At the DFT (r2SCAN) level, Fe3VScLu (P6_3mc, hexagonal) shows a bulk modulus of 94 GPa. At the DFT (r2SCAN) level, Fe3TiAs4 (Pm, monoclinic) shows a bulk modulus of 88 GPa. At the r2SCAN+rVV10 level, Sn4YKS10 (C2/m, monoclinic) shows a bulk modulus of 31 GPa. According to DFT (r2SCAN), cotunnite-type calcium fluoride has a bulk modulus of 85 GPa. Experimentally, it has a bulk modulus of 74.5 GPa (PbCl2 type). At the r2SCAN+U level, Ti2GeTc3O12 (I4_1md, tetragonal) shows a bulk modulus of 243 GPa. According to r2SCAN+U, VNbCa2O6 (P2_1/c, monoclinic) has a bulk modulus of 177 GPa. According to DFT (r2SCAN), NaCa2CuS3 (R3m) has a bulk modulus of 47 GPa. According to DFT (r2SCAN), Ti3Li2NaH3F18 (P1, triclinic) has a bulk modulus of 13 GPa. According to r2SCAN+rVV10, Hg5Pd3Te (I-4m2, tetragonal) has a bulk modulus of 88 GPa. At the DFT (r2SCAN) level, Cr3NbTi2Si3 (Amm2, orthorhombic) shows a bulk modulus of 150 GPa. At the DFT (r2SCAN) level, RuTiSrKO6 (Pmmm, orthorhombic) shows a bulk modulus of 185 GPa. According to DFT-PBEsol, Ba4Li5B30 (P4/m, tetragonal) has a bulk modulus of 148 GPa. According to DFT (r2SCAN), Ta2CN (I4_1/amd, tetragonal) has a bulk modulus of 329 GPa. At the DFT (r2SCAN) level, VTi2Mg3N6 (C2/m, monoclinic) shows a bulk modulus of 216 GPa. At the DFT (r2SCAN) level, AlRuNaH6 (F-43m, cubic) shows a bulk modulus of 83 GPa. At the r2SCAN+D4 level, Cd2SeI2 (P-3m1, trigonal) shows a bulk modulus of 24 GPa. According to r2SCAN+U, Ti4Fe11O20 (C2/c, monoclinic) has a bulk modulus of 168 GPa. At the DFT (r2SCAN) level, Ru3Ba2O8 (C2/m, monoclinic) shows a bulk modulus of 118 GPa. At the DFT-PBEsol level, AlNi2Mg (Fm-3m, cubic) shows a bulk modulus of 134 GPa. At the DFT (r2SCAN) level, TlGaO3 (P63/mmc) shows a bulk modulus of 177 GPa. At the r2SCAN+rVV10 level, Ca2SnS4 (Cm) shows a bulk modulus of 37 GPa. According to DFT (r2SCAN), SnCoY (Pnma, orthorhombic) has a bulk modulus of 78 GPa. At the DFT (r2SCAN) level, CoNi6Ga (R-3m) shows a bulk modulus of 211 GPa. According to DFT-PBEsol, MoV2ScMgN5 (P6_3mc, hexagonal) has a bulk modulus of 267 GPa. According to r2SCAN+rVV10, Ru2O5 (C2/c, monoclinic) has a bulk modulus of 177 GPa. According to DFT (r2SCAN), NaCaSb (F-43m) has a bulk modulus of 30 GPa. According to DFT (r2SCAN), LiAlH4 (P21212) has a bulk modulus of 43 GPa. At the r2SCAN+U level, SnFe2NiO6 (Pnnm, orthorhombic) shows a bulk modulus of 186 GPa. According to r2SCAN+U, NiCu3Si4O12 (P2/m, monoclinic) has a bulk modulus of 47 GPa. At the DFT-PBEsol level, PrH3 (praseodymium trihydride) (C2/m, monoclinic) shows a bulk modulus of 83 GPa. According to DFT (r2SCAN), La6Fe2Ga (Immm) has a bulk modulus of 36 GPa. At the r2SCAN+rVV10 level, zinc-blende boron nitride shows a bulk modulus of 395 GPa. In the lab, it shows a bulk modulus of 377 GPa (synchrotron powder diffraction in a diamond anvil cell to 66 GPa).